DFT results

Al<sub>3</sub>MnOs<sub>2</sub> (No. 65) (using the MnFe<sub>2</sub>Al<sub>3</sub> cell parameters) was studied in HISS, where its computed band gap equals 0.00 eV. GeLaSi<sub>4</sub> (No. 8) was studied in DFT (PBEsol), where its v<sub>L</sub> (polycrystal) equals 5.540 km s⁻¹, its v<sub>t</sub> (polycrystal) equals 3.093 km s⁻¹ and its Debye characteristic temperature from elastic data equals 387.6 K. Within DFT (PBEsol), CdHgZn2Se3Te (P1) is found to have a formation energy from the elements of -0.47 eV per atom. Within B1WC, ordered CuIn<sub>0.5</sub>Ga<sub>0.5</sub>SeS (No. 42) (uniaxial strain ε = -2.25% along [010]) is found to have a computed E<sub>g</sub>^dir of 1.062 eV. In experiments on CuIn0.5Ga0.5SeS (alloy, I-42d), the band gap is 1.56 eV (nanostructure, 295 K, optical absorption). InCu3O2 (R-3m) was studied in DFT (PBEsol), where its C<sub>33</sub> equals 85.05 GPa, its C<sub>44</sub> equals 4.54 GPa, its directionally averaged bare plasma frequency equals 1.684 eV, its intraband plasma energy for polarisation parallel to the basal plane equals 1.898 eV, its ħω_p,c equals 1.142 eV and its directionally averaged resistivity–mean free path product equals 91.21 10⁻¹⁶ Ω m². EuLaPo<sub>2</sub> (No. 123) was studied in HSE06 hybrid DFT, where its V/N equals 37.0 Å³ per atom. CdGaSbSe (No. 160) was studied in PET-OMat-S (machine-learned potential), where its lowest zone-centre optic mode frequency (negative when imaginary) equals 36.75 1/cm. As<sub>2</sub>LaLi<sub>3</sub> (No. 164) was studied in r2SCAN+SOC, where its computed E<sub>g</sub>^dir equals 1.095 eV. Within DFT (PBEsol), Ti5Ag (Cmmm) is found to have a V/N of 16.6 Å³ per atom. Within r2SCAN+SOC, GeLuS (No. 129) is found to have a formation energy from the elements of -1.45 eV per atom. ordered Na<sub>0.5</sub>Li<sub>1.5</sub>BF<sub>5</sub> (No. 12) was studied in HSE06 hybrid DFT (remark: doubtful: it includes the strain energy of another functional's geometry), where its ΔE<sub>mix</sub> vs. I41/amd Li<sub>2</sub>BF<sub>5</sub> and I41/amd Na<sub>2</sub>BF<sub>5</sub> equals 4.528 meV atom⁻¹. ordered SiS<sub>0.5</sub>Te<sub>1.5</sub> (No. 8) was studied in r2SCAN+rVV10, where its formation energy from the elements equals -0.22 eV per atom. Within HSE06 hybrid DFT, BaPdAgCd (R3m) (on the lattice of BaPdAgIn) is found to have a computed band gap of 0.00 eV. Within r2SCAN meta-GGA, Mg3Zn3S2Se2Te2 (P1) is found to have a relative permittivity ε<sub>r</sub> (electronic contribution, averaged over directions) of 5.409 and a long-wavelength refractive index n<sub>∞</sub> averaged over polarisation directions of 2.326. Within EDIP (force field), 2H-silicon carbide (No. 186) (+3% [1-100]/[0001] shear strain) is found to have an elastic strain energy of 4.124 meV atom⁻¹ and a τ<sub>shear</sub> of 4.219 GPa. Within r2SCAN meta-GGA, In2Al5As6P (R3m) is found to have a directionally averaged hole effective mass (harmonic mean) of 0.296 m₀. Ge2Bi2S5 (P-3m1) was studied in BEEF-vdW (remark: without LO-TO splitting), where its top zone-centre optical mode equals 265 1/cm. Within DFT (PBEsol), Ge<sub>2</sub>NiRu (No. 123) (remark: without LO-TO splitting) is found to have a top zone-centre optical mode of 259 1/cm. MgNScY<sub>2</sub> (No. 123) was studied in r2SCAN meta-GGA, where its DOS within ~0.2 eV of E<sub>F</sub> equals 0.571 states/eV per atom, its directionally averaged bare plasma frequency equals 2.428 eV, its intraband plasma energy for polarisation parallel to the basal plane equals 2.364 eV, its ħω_p,c equals 2.550 eV, its directionally averaged resistivity–mean free path product equals 25.26 10⁻¹⁶ Ω m² and its basal-plane ρλ equals 25.39 10⁻¹⁶ Ω m². RbKTl2BrCl3 (Pm) was studied in DFT-LDA, where its ΔE<sub>mix</sub> vs. P2/m RbKTl<sub>2</sub>Cl<sub>4</sub> and P2/m RbKTl<sub>2</sub>Br<sub>4</sub> equals 1.451 meV atom⁻¹. Within r2SCAN meta-GGA, RaSnF6 (R-3) is found to have a V/N of 15.4 Å³ per atom. Within PET-OMat-S (machine-learned potential), CSeTiZr (No. 160) is found to have a bulk modulus B of 154 GPa. Within SevenNet-l3i5 (machine-learned potential), Al<sub>4</sub>CoGe<sub>2</sub>La (No. 166) is found to have a C<sub>44</sub> of 31.26 GPa, a Poisson's ratio from the Hill-averaged bulk and shear moduli of 0.345, a v<sub>L</sub> (polycrystal) of 5.169 km s⁻¹, a v<sub>t</sub> (polycrystal) of 2.517 km s⁻¹ and a Debye characteristic temperature from elastic data of 310.8 K. As<sub>2</sub>BGa<sub>2</sub>Sb (No. 156) was studied in HSE06 hybrid DFT, where its computed band gap equals 1.47 eV.